Calculated properties

| crystal | space group | system | experiment | functional | result |
|---|---|---|---|---|---|
| tetragonal Na₂CdGeSe₄ | No. 82 | - | - | DFT (PBEsol) | formation energy from the elements -0.67 eV per atom |
| tetragonal PbO₂ | No. 141 | +1.5% isotropic strain within the (100) plane | unstrained PbO2 (P42/mnm): volume 13.88 Å³/atom (diffraction) | DFT-LDA | mean atomic volume 15.4 Å^3/atom |
| orthorhombic ordered Ge₀.₇₅Si₀.₂₅ | No. 51 | +3% isotropic strain within the (010) plane | - | DFT-LDA | energy relative to the unstrained structure 20.40 meV per atom; average in-plane stress (tensile positive) 4.866 GPa |
| triclinic Pb₃Zn₃Te₄Se₂ | No. 1 | - | - | hybrid DFT (HSE06) | calculated band gap 0.98 eV |